{"formula": "PtF4", "sg": "No. 43", "xc": "PBEsol", "lattice constant a [Å]": 9.316, "lattice constant b [Å]": 9.480, "density [g/cm³]": 6.919, "mean distance to the nearest neighbour [Å]": 1.914, "experiment": "a = 9.284, b = 9.59, c = 5.712 Å (293 K, diffraction, on the paper's own axes), density = 7.08 g/cm³"}
{"formula": "L12 ZrRh3", "case": "(111)-plane biaxial strain: +3.6%", "xc": "PBEsol", "volume [Å³/atom]": 15.6, "experiment": "unstrained ZrRh3 (Pm-3m): volume = 15.06 Å³/atom (diffraction)"}
{"formula": "CsRb2Cl3", "sg": "No. 164", "xc": "r2SCAN", "volume [Å³/atom]": 38.3}
{"formula": "β-PbO2", "case": "(100)-plane biaxial strain: +2.4%", "xc": "PET-OMAD-S (machine-learned potential)", "remark": "without LO-TO splitting", "highest zone-center phonon [cm-1]": 585, "experiment": "unstrained PbO2 (P42/mnm): highest zone-centre phonon = 653 cm⁻¹ (Raman)"}
{"formula": "Mg3La", "sg": "No. 221", "xc": "HSEsol", "density of states within about 0.2 eV of the Fermi level [states/eV per atom]": 0.964, "mean Fermi velocity [10⁵ m/s]": 3.723}
{"formula": "HgZn3STe3", "sg": "No. 156", "case": "+2.4% biaxial strain in (10-10), no Poisson relaxation", "xc": "PBEsol+U", "energy relative to the unstrained cell [meV/atom]": 10.55, "mean in-plane stress, positive in tension [GPa]": 2.562}
{"formula": "Al5Sb3O3", "sg": "No. 25", "xc": "HSE06", "lowest optical phonon at the zone centre (negative if imaginary) [cm⁻¹]": -122.6}
{"formula": "HfZrNbTe6", "sg": "No. 156", "case": "(0001)-plane biaxial strain: -1.6%", "xc": "rVV10", "remark": "without LO-TO splitting", "highest zone-center phonon [cm-1]": 229}
{"formula": "In5GaN6", "sg": "No. 157", "xc": "r2SCAN", "remark": "doubtful: two programs disagree under PBEsol", "formation energy [eV/atom]": -0.18}
{"formula": "W2PtPd3", "sg": "No. 25", "xc": "WC", "calculated band gap [eV]": 0.00}
{"formula": "AlSb", "xc": "r2SCAN+rVV10", "volume [Å³/atom]": 29.2, "experiment": "volume = 28.86 Å³/atom (diffraction)"}
{"formula": "InB3P3Sb", "sg": "No. 160", "xc": "r2SCAN+D4+SOC", "density of states within about 0.2 eV of the Fermi level [states/eV per atom]": 0.118}